DFT results

When ZrTiSn2S8 (space group C2/m) ((001) in-plane biaxial strain of -1.2%) is calculated with DFT (r2SCAN), the theoretical band gap is 0.55 eV.
When TiW (space group Pm-3m) ((001) in-plane biaxial strain of +0.5%) is calculated with EAM (force field), the energy relative to the unstrained cell is 0.796 meV/atom and the mean in-plane stress, positive in tension is 1.538 GPa.
When InB2N2P (space group P3m1) is calculated with SCAN, the formation energy is -0.18 eV/atom.
When SrVFeO4 (space group Cm) is calculated with PBE+U, the lattice constant a is 19.16 Å, the lattice constant b is 8.196 Å, the lattice constant c is 5.391 Å and the β of the conventional cell is 90.00 °.
When ScNb2AsS4 (space group P-3m1) is calculated with DFT-PBE, the formation energy is -0.86 eV/atom.
We ran DFT-PBEsol on D022 TaAl3 and found that its volume is 15.6 Å³/atom. When it is measured, the volume is 15.75 Å³/atom (293 K, diffraction).
We ran WC on Ba2LaRuO6 (space group R-3) (at 2.5 GPa) and found that its magnetic moment is 0.30 μB/atom.
We ran DFT-PBEsol on TiSi2-type TiGe2 (+1.5% uniaxial strain parallel to [010]) and found that its volume is 15.7 Å³/atom. In experiments on unstrained TiGe2 (Fddd), the volume is 15.97 Å³/atom (diffraction).
When Cu2CdHfO4 (space group I4mm) is calculated with MS2, the density of states within about 0.2 eV of the Fermi level is 0.270 states/eV per atom.
We ran DFT (r2SCAN) on wurtzite GaAs (space group P63mc) (-2.25% uniaxial strain along [11-20], other dimensions held) and found that its electron effective mass is 0.06 m_e. Experiment gives unstrained GaAs (cubic, F-43m) an electron mass of 0.067 m_e (300 K).
We ran LAK on Zr2TiPtSi4 (space group Pm) ((001) in-plane biaxial strain of -1%) (remark: doubtful: the average over energy may be far from the value at the Fermi level itself, and can even change the other way) and found that its density of states within about 0.2 eV of the Fermi level is 0.402 states/eV per atom.
When Ge3Br2I4 (space group P-3m1) is calculated with optB88-vdW (remark: without LO-TO splitting), the highest zone-center phonon is 188 cm-1.
When LaCl3 (space group P63/m) (at the lattice parameters of LaBr3) is calculated with PBE0, the theoretical band gap is 6.21 eV. Experiment gives LaCl3 (hexagonal, P63/m) a band gap of 7.0 eV (single crystal, Ce-doped).
We ran PBE+U on GdIrGe (space group Pnma) and found that its magnetic moment is 0.00 μB/atom.
We ran B3LYP on Ag2In2SeTe3 (space group C2) ((001) in-plane biaxial strain of -1.2%) and found that its theoretical smallest direct gap is 1.277 eV.
We ran optB88-vdW on Hf3Si5C4Ge4 (space group P3m1) (pressurized to 5 GPa) and found that its theoretical band gap is 0.00 eV.